According to MACE-MPA-0 (machine-learned potential), Hf2CrMn3 (R-3m) (+1.5% uniaxial strain along [1-100]) has an elastic strain energy of 1.884 meV atom⁻¹ and a uniaxial normal stress (compression negative) of 2.833 GPa. At the r²SCAN level, BaCaOSe (P63mc) shows an ε(0) of 9.9. At the LDA level, Pd (+1.5% biaxial strain in the (111) plane) shows an electronic DOS in a window of about ±0.2 eV centered on the Fermi energy of 2.257 states/eV per atom, a ⟨v_F⟩ of 2.898 10⁵ m/s, a free-carrier plasma energy averaged over all directions of 7.249 eV, a bare in-plane plasma frequency ω_p,ab of 7.048 eV, an ω_p ∥ c of 7.637 eV and a ρ_0λ averaged over transport directions of 4.112 10⁻¹⁶ Ω m². Experimentally, unstrained Pd (Fm-3m) has a plasma energy of 5.67 eV (from infrared Drude fit, optical), a plasma energy of 5.46 eV (Drude fit by eye to infrared optical constants) and a plasma energy of 6.5 eV (crystalline, Drude fit). At the PBEsol level, CsClF6 (R-3m) (+2% uniaxial strain along [11-20], other dimensions held) shows a lowest optical-branch frequency at the BZ center (negative for an imaginary mode) of 31.00 cm^-1, an average ε_∞ of 2.297 and a polarization-averaged long-wavelength refractive index of 1.516. At the r²SCAN level, AuInSe2 (P1) shows a harmonic mean of the directional hole effective masses of 1.107 m_e and a highest Gamma-point phonon wavenumber of the calculated cell of 236.4 cm^-1. According to PBEsol+D3(BJ), RbBrF2 (R-3m) has a lowest optical-branch frequency at the BZ center (negative for an imaginary mode) of 71.71 cm^-1, an average ε_∞ of 2.229, a polarization-averaged long-wavelength refractive index of 1.493 and a birefringence Δn (n_e − n_o) of 0.204. According to PBEsol, PrMn2GeSi (I4mm) has a lowest optical-branch frequency at the BZ center (negative for an imaginary mode) of 131.2 cm^-1. At the rVV10 level, Sb3Se2 (I4/mmm) shows an atomic volume of 27.9 Å³ per atom. At the SevenNet-l3i5 (machine-learned potential) level, TaNbRu (Fmmm) shows a Voigt–Reuss–Hill shear modulus of 15.96 GPa, a Young's modulus (Voigt–Reuss–Hill average) of 46.48 GPa, a Poisson's ratio (Voigt–Reuss–Hill average) of 0.456, a polycrystalline longitudinal sound velocity of 4.121 km/s, an isotropic aggregate V_S of 1.167 km/s and a Debye temperature from elastic constants of 152.0 K. According to HSE06, SiGe (P3m1) has a theoretical bandgap energy of 1.01 eV. Measurements on Si0.5Ge0.5 (alloy, amorphous) find an optical gap of 1.45 eV (film, hydrogenated a-Si,Ge:H, about 50 at.% Ge, glow discharge, Tauc plot). At the PET-OMat-S (machine-learned potential) level, Al5P2As2N (R3m) shows an elastic constant C44 of 34.55 GPa, a Poisson's ratio (Voigt–Reuss–Hill average) of 0.330, a H_V (empirical estimate) of 4.750 GPa, a polycrystalline longitudinal sound velocity of 6.380 km/s, an isotropic aggregate V_S of 3.216 km/s and a Debye temperature from elastic constants of 397.6 K. At the HSE06 level, rhombohedral Al4C3 (-3% biaxial strain in the (10-10) plane) shows a theoretical bandgap energy of 1.80 eV. When unstrained Al4C3 (R-3m) is measured, the band gap is 2.3 eV (single crystal, optical absorption). According to rVV10, TiWS2Te2 (P-6m2) (remark: without LO-TO splitting) has an ω_max(Γ) of 345 cm^-1. At the AM05 level, V2In (I4/mmm) (on the lattice of V2Al) shows an electronic DOS in a window of about ±0.2 eV centered on the Fermi energy of 0.729 states/eV per atom and a ⟨v_F⟩ of 3.276 10⁵ m/s. According to MACE-MPA-0 (machine-learned potential), Ca2PtGaO6 (R-3) has a ΔH_f of -1.97 eV/atom. According to r²SCAN, Cs2BaSrBi2 (P-4m2) has an atomic volume of 53.2 Å³ per atom. At the MS0 level, CaInAlGe2 (P3m1) shows an electronic DOS in a window of about ±0.2 eV centered on the Fermi energy of 0.103 states/eV per atom. According to PBEsol, VW2B2 (P4/mbm) has a lowest optical-branch frequency at the BZ center (negative for an imaginary mode) of 117.7 cm^-1, a ρ_ph(300 K) in the ab plane of 16.19 μΩ·cm, a phonon-limited resistivity along the c axis at 300 K of 36.21 μΩ·cm, an electron-phonon coupling constant λ of 0.417 and a mean free path l_e of conduction electrons at 300 K of 5.990 nm. At the HSE06+D3(BJ) level, Hf4PtS6Se4 (P3m1) shows a theoretical lowest direct band-gap energy E_dir of 1.813 eV and a harmonic mean of the directional hole effective masses of 0.360 m_e. According to PBEsol, InAl3P2Sb2 (R3m) (+0.5% biaxial strain in the (0001) plane) has an elastic strain energy of 0.511 meV atom⁻¹ and a mean biaxial stress (tension positive) of 0.643 GPa. At the PBEsol level, RbTaF6 (Fm-3m) shows a theoretical bandgap energy of 6.54 eV. At the r²SCAN level, Ta4W2Mo3 (P-3m1) shows an atomic volume of 16.6 Å³ per atom. At the r²SCAN level, InAl3N4 (R3m) (+3.6% biaxial strain in the (0001) plane, other dimensions held) shows an elastic strain energy of 39.18 meV atom⁻¹ and a mean biaxial stress (tension positive) of 14.11 GPa. According to vdW-DF-C09, Al3In5 (Amm2) has a ΔH_f of 0.15 eV/atom.